compound  space group  system  method  result  lab value
GaInAg2Se4  I-4, no. 82  -  HSE06  calculated energy band gap 1.19 eV  AgGa0.5In0.5Se2 (alloy, I-42d): band gap = 1.4 eV (optical transmission edge)
ZrGe2O6  P42/mnm  no spin  r2SCAN  density 5.83 g/cc; E_coh 5.71 eV atom⁻¹  -